DFT results

| Compound | Space group | System | Functional | Remark | Result | expt. |
|---|---|---|---|---|---|---|
| α-Ge3N4 | - | - | DD-PBE0 | - | theoretical band gap 4.17 eV | - |
| Ni5AuSn6 | No. 148 | -2.25% equibiaxial strain in (0001) | OFR2 | - | theoretical band gap 0.00 eV | - |
| B4P2AsSb | No. 115 | - | DFT-HSE06 | - | theoretical smallest direct gap 1.544 eV | - |
| ZrSi4C5 | No. 156 | - | RS-DDH | - | theoretical band gap 1.56 eV | - |
| InGa3P2As2 | No. 38 | - | optB88-vdW | - | volume 24.0 Å³ per atom | - |
| HfZr3C2N2 | No. 47 | - | rev-vdW-DF2 | - | density of states within about 0.2 eV of the Fermi level 0.243 states/eV per atom | - |
| NbZr2C | No. 63 | under biaxial strain of +3% in the (010) plane, other dimensions fixed | PET-OMat-S (machine-learned potential) | - | lowest optical phonon at the zone centre (negative if imaginary) -88.61 cm⁻¹ | - |
| MgAl4 | No. 87 | - | MACE-MPA-0 (machine-learned potential) | without LO-TO splitting | highest zone-center phonon 259 cm⁻¹ | - |
| Pt7Sn | No. 225 | - | GFN1-xTB (tight binding) | - | bulk modulus 206 GPa | - |
| Cs2PoBrCl5 | No. 107 | +3% equibiaxial strain in (100) | r2SCAN+D3(BJ)-ATM | - | lowest optical phonon at the zone centre (negative if imaginary) 26.96 cm⁻¹; mean electronic relative permittivity 3.073; long-wavelength refractive index (mean over directions) 1.753 | - |
| Zn2PBr | I-42d | -1.5% uniaxial strain along [001], other dimensions held | DFT-r2SCAN | - | static dielectric constant 12.2 | - |
| wurtz-stannite Cu2CdSiSe4 | - | [100]–[001] shear strain: +6.75% | DFT-r2SCAN | - | energy relative to the unstrained cell 7.173 meV/atom; shear stress 1.509 GPa | - |
| NiAuAg2 | No. 160 | - | RPA@PBEsol | doubtful: it includes the strain energy of another functional's geometry | formation energy 0.16 eV per atom | - |
| BeGaAlSe4 | No. 82 | +0.8% equibiaxial strain in (001) | B3LYP+SOC | without LO-TO splitting | highest zone-center phonon 460 cm⁻¹ | - |
| half-Heusler YNiSb | - | - | DFT-HSE06 | - | theoretical band gap 0.45 eV | - |
| ZrNb2Te6 | No. 162 | - | HISS | - | density of states within about 0.2 eV of the Fermi level 0.504 states/eV per atom | - |
| BeHg4S5 | No. 82 | - | DFT-HSE06 | - | theoretical band gap 1.19 eV | - |
| AsVO4 | No. 141 | - | DFT-r2SCAN | - | formation energy -1.74 eV per atom | - |
| VF5 | Cc | at 1 GPa | MACE-MPA-0+D3(BJ) (machine-learned potential) | doubtful: it relaxed to a cell whose proportions differ from the given one's by over 8% | lowest optical phonon at the zone centre (negative if imaginary) -38.75 cm⁻¹ | - |
| Zr2Ru | No. 139 | - | DFT-PBEsol | - | volume 18.5 Å³ per atom | - |
| Sc2BiO2 | No. 139 | - | SevenNet-0 (machine-learned potential) | - | volume 17.9 Å³ per atom | - |
| HgN2 | C2/m | - | DFT-PBEsol | - | volume 25.0 Å³ per atom | - |
| Ta2WMoP4 | No. 38 | - | DFT-r2SCAN | - | formation energy -0.79 eV per atom | - |
| Ga5P2AsSb2 | R3m | - | MACE-MPA-0 (machine-learned potential) | - | lowest optical phonon at the zone centre (negative if imaginary) 36.23 cm⁻¹ | - |
| A15 V3Si | Pm-3n | +1.6% uniaxial strain along [111] | DFT-PBEsol | - | volume 12.6 Å³ per atom | unstrained V3Si (Pm-3n): volume = 13.30 Å³/atom (diffraction) |
| KSbSe2 | No. 15 | - | BEEF-vdW | - | volume 35.7 Å³ per atom | KSbSe2 (P-1): volume = 30.48 Å³/atom (diffraction) |
| AgCuCdSiS4 | I-4 | - | MACE-MPA-0 (machine-learned potential) | - | volume 21.2 Å³ per atom | - |
| Nb6RhNi | No. 200 | - | DFT-HSE06 | - | formation energy -0.21 eV per atom | - |
| orthorhombic PbCl2 | - | at p = 4 GPa | GLLB-SC | - | theoretical smallest direct gap 6.234 eV | PbCl2 (orthorhombic, Pnma) at ambient pressure: band gap = 4.86 eV (5 K, from n=1 and n=2 excitons, assumed hydrogenic, exciton series) |
| PbLu2O4 | No. 63 | - | DFT-PBEsol | - | electron effective mass 0.42 electron masses | - |
| YRhH6 | R-3m | - | DFT (LDA) | - | hole mass (harmonic mean over directions) 0.211 m_e | - |
| ScInSb2S6 | R3m | -1.5% biaxial strain in the (0001) plane | PBE0 | - | theoretical band gap 1.53 eV | - |